Simulation summary

Crystal	Symmetry	Case	observed	Functional	Theoretical VBM–CBM gap [eV]
CuAu-ordered Ga₂PAs	-	ε_biax = +1% in the (001) plane	unstrained Ga2PAs (alloy, F-43m): band gap 2.0 eV (300 K)	HSE06@PBE	1.4
TiNbO4	P-4m2	at 6 GPa	-	optB88-vdW	0.0
cubic PbHfO₃	-	-	PbHfO3 (perovskite, Pbam): band gap 3.4 eV (optical measurement)	PBE0@PBE	4.2
AuInI₄	C2/m	at p = 2 GPa	-	LDA	0.0
PbCl2	Fm-3m	+3% uniaxial strain along [110], other dimensions held	unstrained PbCl2 (orthorhombic, Pnma): band gap 4.86 eV (5 K, from n=1 and n=2 excitons, assumed hydrogenic, exciton series)	HSE06	4.4
HfZrS4	P-3m1	+1.6% biaxial strain in the (0001) plane, other dimensions held	-	r2SCAN+rVV10	1.1
NiAs-type MoN	P6₃/mmc	under uniaxial strain of +1.5% in the [1-100] direction	unstrained MoN (P63mc): band gap 0 eV (a metal, no gap)	LDA	0.0
BiNbTe4	P-6m2	-	-	LDA	0.0